Calculated properties

crystal; space group; observed; method; result
O3-CoNaO₂; R3̄m, rhombohedral; -; GW (G0W0 from PBEsol); calculated direct band gap 1.808 eV
CrB-type NiZr; -; volume = 16.65 Å³/atom (diffraction); DFT (PBEsol); average volume per atom 16.1 Å3/atom